Q: What does r²SCAN give for MgAl2S4 (R-3m)?
A: The density is 2.32 g/cm³, the energy above competing phases is 28 meV/atom and the cohesive energy is 4.33 eV/atom.

Q: What does HSE give for TlLu2CuTe4 (R3m)?
A: The calculated least direct gap is 1.67 eV.

Q: What does r²SCAN+rVV10 give for RaSnB<sub>2</sub>O<sub>6</sub> (No. 148)?
A: The formation energy is -2.63 eV per atom.

Task: estimate the r²SCAN result for Cu<sub>2</sub>PdMg<sub>6</sub> (No. 139).
Answer: width of the hyperbolic range of photon energy 0.00 eV, chroma C* 2, lightness L* 91, redness a* -1, yellowness b* 1 and least plasma energy over polarisations 7.02 eV

Q: What does r²SCAN give for Ac2Th2O6Te (I4/mmm)?
A: The calculated band gap is 2.66 eV.

Task: estimate the r²SCAN+rVV10 with independent particles and HSE06's gap, at 589 nm result for CsBr<sub>4</sub>Cl (No. 11).
Answer: birefringence at 589 nm, if that lies below the direct gap 0.860 and refractive index at 589 nm, if that lies below the direct gap 2.21

Measurements on LiBeAs (P4/nmm) find a volume of 14.57 Å³/atom (diffraction).
Task: estimate the HSE result for LiBeAs (P4/nmm).
Answer: volume 14.3 Å³ per atom

Task: estimate the at 0 K, the Pockels tensor result for CaGeB<sub>2</sub>O<sub>6</sub> (No. 148).
Answer: largest clamped Pockels coefficient r 0.00 pm/V, largest clamped n³r over the permittivity along the field 0.00 pm/V and clamped n³r in the best direction 0.0 pm/V